Simulation summary

compound & space group & system & theory & result & measured \\
\hline
AsMnNaO4 & Imma & - & r2SCAN+U & formation energy from the elements -1.84 eV atom⁻¹ & - \\
sphalerite TeZn & - & - & GGA-PBE & net magnetization 0.00 μB per atom & - \\
MnRuAs & P4/nmm & - & r²SCAN & largest atomic magnetic moment 3.95 μ_B; spontaneous magnetization 0.00 T; absolute DOS spin polarization at EF 0.0 %; E(lowest non-FM order) − E(FM) -46.5 meV per magnetic atom & MnRuAs (P-62m): net moment = 1.32 μB/atom (from the saturation magnetisation) \\
F6Mn2V & R3 & transition: Curie & r2SCAN+U fit to orders, Monte Carlo & Curie temperature TC by total-energy mapping 43 K & - \\